## GeBiSbSe4 (space group #119)
vdW-DF-C09 results
calculated electronic band gap: 0.0 eV

## ordered Sn0.75Si0.25O2 (space group #12)
PBEsol results
calculated electronic band gap: 1.1 eV

## ZnSnO2 (space group #99), at 2 gigapascals
LDA results
calculated electronic band gap: 1.0 eV

## Rb2PtS2 (space group #71), -3.6% axial strain in the [100] direction
r2SCAN results
calculated electronic band gap: 1.5 eV

## InGaAl4P6 (space group #21), +0.75% axial strain in the [010] direction
WC results
calculated electronic band gap: 1.4 eV

## stishovite (SiO2) (space group #136), under +1.2% shear between [001] and [100]
HSE06@PBE results
calculated electronic band gap: 7.2 eV
lab value: unstrained SiO2 (P42/mnm): optical gap = 8.75 eV (single crystal, 290 K, optical absorption threshold)

## GeSc2SeTe3 (space group #44), at 3 gigapascals
AM05 results
remark: doubtful: the gap is so narrow that the bands may be crossed or inverted
calculated electronic band gap: 0.0 eV

## CsRbHfF6 (space group #156), +3% axial strain in the [11-20] direction
HSE06@PBE results
calculated electronic band gap: 9.1 eV

## NaHg2 (space group #191)
PBE results
calculated electronic band gap: 0.0 eV
lab value: band gap = 0 eV (hexagonal, a metal, no gap)

## SrAl2ZrO6 (space group #121)
HSE06@PBE results
calculated electronic band gap: 4.7 eV

## In6PAs3Sb2 (space group #156), biaxially strained by +2.4% in the (0001) plane
r2SCAN results
calculated electronic band gap: 0.0 eV

## cubic BaTiO3 (space group Pm-3m), at 4 GPa, started as Pm-3m
PBEsol+U results
calculated electronic band gap: 2.1 eV
lab value: BaTiO3 (Pm-3m) at ambient pressure: band gap = 3.41 eV (thermal gap from high-temperature equilibrium conductivity (above 600 C), conductivity minimum vs PO2)

## ordered Sn0.25Ge0.75O2 (space group #3), -1% axial strain in the [001] direction
HSE06@PBE results
calculated electronic band gap: 3.5 eV

## WHfTe4, 2D form
revPBE results
calculated electronic band gap: 0.0 eV

## NaBaZrBiO6 (space group #216)
TPSS results
calculated electronic band gap: 1.7 eV

## Se (space group Pbam)
r2SCAN+rVV10 results
remark: doubtful: it relaxed to a cell whose proportions differ from the given one's by over 8%
calculated electronic band gap: 0.0 eV
lab value: Se (P3121): band gap = 1.89 eV (300 K)

## ScNbO4 (space group #115)
r2SCAN results
calculated electronic band gap: 2.3 eV
lab value: ScNbO4 (P2/c): optical gap = 4.8 eV (from a fit with excitons, not a Tauc plot, at room temperature, by diffuse reflectance, on a powder)

## ordered Sn0.125Si0.375Ge0.5 (space group #121)
PBEsol results
calculated electronic band gap: 0.4 eV

## Rb2NiF6 (space group Fm-3m), +1% biaxial strain in the (001) plane
HSE06 results
calculated electronic band gap: 4.4 eV

## MnAu2 (space group #139), biaxially strained by +2.4% in the (001) plane
optB86b-vdW results
calculated electronic band gap: 0.0 eV

## ordered Hf0.5Zr0.5N (space group #187), biaxially strained by -1.2% in the (0001) plane
rSCAN results
calculated electronic band gap: 0.0 eV

## alpha-Ge3N4, biaxially strained by -2.4% in the (0001) plane
r2SCAN results
calculated electronic band gap: 3.2 eV

## AlB3N4 (space group #25), at 3 gigapascals
PBE+D3(BJ) results
calculated electronic band gap: 1.9 eV

## δ′-NbN (space group P63/mmc), +1% uniaxial strain along [0001]
optB88-vdW results
calculated electronic band gap: 0.0 eV
lab value: unstrained NbN (Fm-3m): band gap = 0 eV (a metal, no gap)

## InGa2P3 (space group #44), at 8 gigapascals
PBEsol results
calculated electronic band gap: 1.2 eV

## CoAuSn4 (space group #12)
LDA (VWN) results
calculated electronic band gap: 0.0 eV

## ZrP2S6 (space group Fdd2), -1.2% biaxial strain in the (100) plane
HSE06@PBE results
calculated electronic band gap: 3.2 eV

## Rb2CaH2Cl2 (space group P4/mmm), on the lattice of K2CaH2Cl2
HSE06@PBE results
calculated electronic band gap: 5.0 eV

## TaVS5 (space group Pm), at 2.5 GPa
PBE results
calculated electronic band gap: 0.0 eV

## MoSSe (space group #187), -1.5% axial strain along [11-20] at fixed cross-section
LDA results
calculated electronic band gap: 0.7 eV
lab value: MoSSe (P3m1): band gap = 1.96 eV (film, 1 layer, 13 K, scanning tunnelling spectroscopy)

## ordered Sn0.5Si0.5C (space group #115)
GW (G₀W₀@PBE) results
calculated electronic band gap: 1.7 eV

## LuGa2AlO6 (space group #8), biaxially strained by +1.5% in the (001) plane
HSE06@PBE results
calculated electronic band gap: 4.1 eV